First-principles data

Crystal  Space group  Method  Atomic volume [Å3/atom]  expt.
Cu2SnBi  P-6m2  PET-OMat-S (machine-learned potential)  21  -
hcp Tc  -  PBEsol  14  volume = 14.30 Å³/atom (diffraction)